DFT results

* LaPtSbO6 (space group P312, no. 149), (10-10) plane strained biaxially by -2.4%: B3LYP calculated E_g 4.50 eV
* yttrium iridium oxide Y6IrO12 (space group R-3, no. 148), uniaxial strain ∥ [0001]: +1.5%: PBEsol calculated E_g 0.43 eV
* intermetallic CoPdPt (space group Imm2, no. 44), lattice parameters set to CoPdNi values: PBEsol+DMFT calculated E_g 0.00 eV
* intermetallic NbWMn4 (space group P-3m1, no. 164), under biaxial strain of +3% in the (0001) plane, other dimensions fixed: HSE06 calculated E_g 0.00 eV
* intermetallic Pd2NiIn4 (space group R-3m, no. 166): HSE06 calculated E_g 0.00 eV
* Te4As3PSe2 (space group Cm, no. 8): r²SCAN-L calculated E_g 0.34 eV
* Li3SO4F (space group P-43m): TPSS calculated E_g 6.85 eV
* CaLaGaGe (space group Amm2), on the lattice of CaLaGaSi: HSE06 calculated E_g 0.00 eV
* vanadium chloride VCl3 (space group C2/c, no. 15), under 2 GPa: r²SCAN+D3(BJ) calculated E_g 0.79 eV [experiment: VCl3 (R-3): band gap 2.08 eV (film, 1 layer, 4.3 K, scanning tunnelling spectroscopy)]
* Mg3NbIr4 (space group I4/mmm): LDA calculated E_g 0.00 eV
* RhPdIn2 (space group P4/mmm), P4/mmm order with 67% unlike pairs: HSE06 calculated E_g 0.00 eV
* titanium vanadium carbide Ti3V3C4 (space group P3m1, no. 156): optPBE-vdW calculated E_g 0.00 eV